Computed values

Crystal  Symmetry  System  Theory  Remark  Result  observed
Ga4InAsSb4  No. 160  -  DFT (PBEsol)  -  V/N 28.6 A^3/atom  -
MnV3NbTa  No. 160  -2% biaxial strain in the (0001) plane  PET-MAD-S 1.6 (machine-learned potential)  -  V/N 14.3 A^3/atom  -
Sn4SiGeP8  No. 6  -  DFT (PBE)  -  V/N 26.3 A^3/atom  -
rock-salt SrTe  Fm-3m  +0.8% biaxial strain in the (001) plane  DFT-LDA  -  V/N 35.5 A^3/atom  -
In3GaN4  P3m1  -  DFT (PBEsol)  -  V/N 14.5 A^3/atom  -
Zr2YNaO6  No. 38  -  MACE-MPA-0 (machine-learned potential)  without LO-TO splitting  highest phonon wavenumber at q = 0 (without LO–TO splitting) 790 cm-1  -
Zn2AgAuMg2  No. 187  -  DFT (PBE)  -  DOS within ~0.2 eV of E_F 0.283 states/eV per atom  -
W2SeS6O3  Cmmm  -  PET-OMat-S (machine-learned potential)  without LO-TO splitting  highest phonon wavenumber at q = 0 (without LO–TO splitting) 614 cm-1  -
NbTa2C3  No. 71  +5.4% shear strain between [100] and [010]  DFT (PBE)  -  average nearest-neighbour interatomic distance 2.234 Å; shortest Ta nearest-neighbour distance 2.232 Å; longest Ta–neighbour distance in the first coordination sphere 2.241 Å  -
Cd5ZnS5Se  P3m1  -  PET-OMAD-S (machine-learned potential)  without LO-TO splitting  highest phonon wavenumber at q = 0 (without LO–TO splitting) 300 cm-1  -
Hg5Ca  No. 191  -  RPBE  -  DOS within ~0.2 eV of E_F 0.369 states/eV per atom  -
InHg2AgY4  No. 166  +1.12% shear strain between [0001] and [11-20]  DFT (PBEsol)  -  calculated bandgap energy 0.00 eV  -
MnTiSr2O6  No. 123  -  DFT (PBEsol)  not the ground state; doubtful  DOS within ~0.2 eV of E_F 0.082 states/eV per atom; spin polarization around the Fermi energy 98.10 %  -
SnSi3  No. 115  -1.5% biaxial strain in the (001) plane  r2SCAN meta-GGA  -  total energy per atom referenced to zero strain 4.933 meV per atom; mean in-plane stress σ_∥ (positive = tensile) -2.264 GPa  -
BAs  P63/mmc  -  DFT-LDA  without LO-TO splitting  highest phonon wavenumber at q = 0 (without LO–TO splitting) 847 cm-1  BAs (zinc blende, F-43m): highest zone-centre phonon = 698 cm⁻¹ (single crystal, 294 K, Raman spectroscopy)
TaHfC2  No. 8  -  MACE-MPA-0 (machine-learned potential)  -  V/N 11.8 A^3/atom  -